| formula | symmetry | system | functional | result | experimental value |
|---|---|---|---|---|---|
| GaAl2P2N | I-4m2 | - | rSCAN | directionally averaged hole effective mass (harmonic mean) 0.326 mₑ | - |
| w-BN | - | +0.8% (11-20) biaxial strain | DFT-PBEsol | directionally averaged hole effective mass (harmonic mean) 0.688 mₑ; G_Hill 379.2 GPa; Hill-averaged Young's modulus 845.0 GPa; strain energy 2.353 meV per atom; mean biaxial stress (tension positive) 8.062 GPa | unstrained BN (hexagonal, P63/mmc): Young's modulus = 85.91 GPa (ceramic, 296 K, hot-pressed, anisotropic, parallel direction); unstrained BN (zincblende, F-43m): shear modulus = 410 GPa (ceramic, resonance ultrasound spectroscopy with micromechanics correction) |